Simulation summary

## hexagonal AlScCO [P63mc]
rev-vdW-DF2 results
atomic volume: 12 Å³ per atom
observed: AlScCO (R-3m): volume 11.55 Å³/atom (293 K, diffraction)

## α-strontium metasilicate [C2/c]
r2SCAN+rVV10 results
atomic volume: 15 Å³ per atom
observed: volume 14.87 Å³/atom (293 K, diffraction)

## cubic Ga2Ni6Tb3 [Im-3m]
r2SCAN results
atomic volume: 16 Å³ per atom

## yavapaiite-type BaGe(PO4)2 [C2/m]
HSE06 results
atomic volume: 13 Å³ per atom
observed: volume 12.95 Å³/atom (293 K, diffraction)

## rhombohedral CNI [R3m]
HSE06+D3 results
atomic volume: 25 Å³ per atom

## rhombohedral Sb3O3S [R-3]
r2SCAN results
atomic volume: 19 Å³ per atom

## orthorhombic MnNiO2F2 [Cmmm]
r2SCAN+U results
atomic volume: 10 Å³ per atom

## orthorhombic Co5Gd2B4 [Fmmm]
r2SCAN results
atomic volume: 11 Å³ per atom

## Y4NiMn3O12 [P-1]
r2SCAN+U results
atomic volume: 11 Å³ per atom

## monoclinic CoLa2CaO6 [P21/c]
r2SCAN+U results
atomic volume: 13 Å³ per atom

## orthorhombic Bi2SiO5 (bismuth metasilicate) [Cmc21]
PBE0 results
atomic volume: 14 Å³ per atom

## tetragonal ordered AlAs0.5P0.5 [I-42d]
r2SCAN+rVV10 results
atomic volume: 22 Å³ per atom

## BaZnAsF [P4/nmm]
HSE06 results
atomic volume: 22 Å³ per atom

## orthorhombic Sn2Ga2Ca3 [Immm]
r2SCAN results
atomic volume: 27 Å³ per atom

## Cu3Au-type Pt3Mn
r2SCAN results
atomic volume: 15 Å³ per atom
observed: volume 14.80 Å³/atom (diffraction)

## triclinic RbSb2Se4 [P-1]
r2SCAN+rVV10 results
atomic volume: 30 Å³ per atom